Within r2SCAN+D3(BJ), Nb2SnTe6 [C2/m, no. 12] is found to have a heat of formation of -0.26 eV per atom. Hf2Zr3N4 [P-3m1] was studied in GGA-PBEsol, where its heat of formation equals -1.77 eV per atom. cadmium gallium oxide (CdGa2O4) [P-42m, no. 111] was studied in rSCAN, where its heat of formation equals -1.77 eV per atom. Experiment gives CdGa2O4 (Fd-3m) a formation enthalpy of -324.1 kcal/mol (298 K). Within r²SCAN, scheelite-type calcium molybdenum oxide (remark: doubtful: it includes the strain energy of another functional's geometry) is found to have a heat of formation of -2.76 eV per atom. As measured, it has a formation enthalpy of -1546 kJ/mol, or -2.671 eV/atom (298 K, Kubaschewski's thermochemical tables). Within r²SCAN, CuH4I2O4Pb2 [P4mm, no. 99] is found to have a heat of formation of -1.04 eV per atom. BeCdHgTe3 [P3m1, no. 156] was studied in LDA, where its heat of formation equals -0.22 eV per atom. AsCaCu [P6_3/mmc, no. 194] was studied in rMS-RPBEl, where its heat of formation equals -0.80 eV per atom. Within HSE06+D3(BJ), Ga2SSb2Se5 [P-3m1, no. 164] (remark: doubtful: it includes the strain energy of another functional's geometry) is found to have a heat of formation of -0.40 eV per atom.